First-principles data

DFT (LDA) predicts that sphalerite-type cadmium(II) telluride (+1.5% (111) biaxial strain) has a cell volume per atom of 33.7 Å3/atom. When unstrained CdTe (F-43m) is measured, the volume is 34.01 Å³/atom (diffraction). PBE+D3(BJ) gives fluorite-type lanthanum dihydride an elastic tensor component C44 of 48.16 GPa, a direction-averaged Drude plasma frequency of 3.938 eV, a (ρλ)_avg over directions of 16.83 10⁻¹⁶ Ω m², a ν (Hill average) of 0.282, a speed of sound (longitudinal, polycrystalline) of 4.541 km s⁻¹ and a S-wave velocity of the polycrystalline material of 2.501 km s⁻¹. Experimentally, LaH2 (Fm-3m) has a plasma energy of 3.88 eV (film, ellipsometry). DFT (PBEsol) gives GaAlN2 [No. 156] (+2% (11-20) biaxial strain) an electron effective mass m* of 0.22 mₑ. DFT (PBEsol) predicts that B1 lithium fluoride has an electron effective mass m* of 0.89 mₑ.